crystal & symmetry & system & functional & remark & volume [Å³ per atom] & experiment \\
\hline
Nb3Ag2 & P63/mmc & - & HISS & - & 20 & - \\
CrFeRhGe & F-43m, #216 & - & HSE06 & doubtful & 13 & - \\
Ti₃Ni₃GeSi₂ & Imm2, #44 & - & r2SCAN & - & 14 & - \\
Cs₂Ca₂PAs & P4mm, #99 & - & HSE06 & - & 36 & - \\
Sr5Pt2Sn & I4/mcm & - & HSE06 & - & 33 & - \\
molybdenum diselenide & C2/m, #12 & under biaxial strain of +2.25% in the (100) plane & LDA & - & 20 & - \\
ordered Mo₀.₅W₀.₅Cr₅ & P-1, #2 & - & PET-OMat-S (machine-learned potential) & - & 12 & - \\
hafnium germanate & Cmmm, #65 & - & WC & - & 11 & HfGeO4 (I41/a): volume 10.34 Å³/atom (diffraction) \\
Pb3CdTe4 & R-3m & +2.4% biaxial strain in the (0001) plane & HSE06 & - & 34 & - \\
Sc₃CoIn & P6₃/mmc, #194 & - & MACE-MPA-0 (machine-learned potential) & - & 21 & - \\
Ti3ZrNb2GeSi2 & Amm2 & - & r2SCAN & - & 17 & - \\
FeCoNi₂ & I4/mmm, #139 & under biaxial strain of +2.4% in the (001) plane & optPBE-vdW & - & 11 & - \\